DFT results

Ba3Lu2O5Cl2 (I4/mmm) was studied in DD-r²SCANH with spin-orbit coupling, where its theoretical E_gap equals 6.25 eV. HfMo2O8 (hafnium molybdate) (R-3) was studied in HSE06, where its theoretical E_gap equals 5.12 eV. CaTi2O5 (calcium titanium oxide) (Pnma) was studied in HSE06, where its theoretical E_gap equals 5.35 eV. ZnAlBO4 (Pnma) was studied in HSE06, where its theoretical E_gap equals 6.33 eV. LaAcO3 (lanthanum actinium oxide) (P3m1) was studied in r2SCAN, where its theoretical E_gap equals 4.21 eV. Within DD-r²SCANH with spin-orbit coupling, MgCdGe2P4 (I-4) is found to have a theoretical E_gap of 2.24 eV. Within r2SCAN, TaVO5 (Cmcm) is found to have a theoretical E_gap of 2.68 eV. Within r2SCAN, CsMg6Ti11Cd3ZnB30 (P3m1) is found to have a theoretical E_gap of 0.00 eV. Experimentally, BiNbO4 (phase not stated) has a band gap of 2.6 eV. BiNbO4 (Cmc21) was studied in r2SCAN, where its theoretical E_gap equals 2.76 eV. Measurements on GaN (P63mc) find a band gap of 3.39 eV (300 K). Within HSE06, GaN (R-3) is found to have a theoretical E_gap of 3.06 eV. Ag3InF6 (P42/mcm) was studied in DD-RSH-CAM with spin-orbit coupling, where its theoretical E_gap equals 4.66 eV. Within HSE06, CuGa2O3(OH) (P2_1/m) is found to have a theoretical E_gap of 2.84 eV. Within r²SCAN+rVV10, KAc2AsTe2 (P-3m1) is found to have a theoretical E_gap of 1.24 eV. Within DD-r²SCANH with spin-orbit coupling, K3SnPo3 (P2_1/c) is found to have a theoretical E_gap of 1.47 eV. HfTa2O3(PO4)2F2 (P2_1) was studied in HSE06, where its theoretical E_gap equals 4.43 eV. Experiment gives Cu2CdGeSe4 (I-42m) a band gap of 1.29 eV (300 K). stannite copper cadmium germanium selenide was studied in HSE06, where its theoretical E_gap equals 0.88 eV. GaOBr (Pca21) was studied in HSE06+D3, where its theoretical E_gap equals 3.33 eV. Within r²SCAN+rVV10, Nd4Te3 (neodymium telluride) (I-43d) (remark: 4f levels left out) is found to have a theoretical E_gap of 0.00 eV. In experiments on Ba2WO5 (Pnma), the band gap is 3.9 eV (powder, UV-vis diffuse reflectance). Ba2WO5 (barium tungsten oxide) (Pnma) was studied in HSE06, where its theoretical E_gap equals 4.28 eV. Within r²SCAN+U, Ba3NiO4 (barium nickel oxide) (R-3) is found to have a theoretical E_gap of 2.31 eV. KZn7Pd7TaF48 (P1) was studied in r²SCAN0, where its theoretical E_gap equals 5.08 eV. Within r²SCAN+rVV10, Cs2PbC14Bi6 (P-6) is found to have a theoretical E_gap of 0.00 eV. Within HSE06, Lu6Mg5Ge5O24 (I-42d) is found to have a theoretical E_gap of 5.05 eV. LiGdMo2O8 (lithium gadolinium molybdate) (P2/c) was studied in HSE06, where its theoretical E_gap equals 4.41 eV. Cd6GeTe8 (P-42m) was studied in r²SCAN+rVV10, where its theoretical E_gap equals 1.02 eV. CuZnTi4N3 (copper zinc titanium nitride) (P3m1) was studied in r2SCAN, where its theoretical E_gap equals 0.00 eV. Within DD-RSH-CAM with spin-orbit coupling, Zr6O11 (zirconium oxide) (Pmm2) is found to have a theoretical E_gap of 1.43 eV. Rb7AsS2 (Cmcm) was studied in HSE06+D3, where its theoretical E_gap equals 1.23 eV. Within DD-RSH-CAM with spin-orbit coupling, NaLaHf2O6 (sodium lanthanum hafnium oxide) (Pmn2_1) is found to have a theoretical E_gap of 7.04 eV. Y2HfO5 (yttrium hafnium oxide) (Cmcm) was studied in HSE06, where its theoretical E_gap equals 5.79 eV. Ba2La8Al2Bi2O3 (I4/mmm) was studied in r2SCAN, where its theoretical E_gap equals 0.00 eV. Within HSE06, Mg6Ti9N16 (Cmcm) is found to have a theoretical E_gap of 1.02 eV.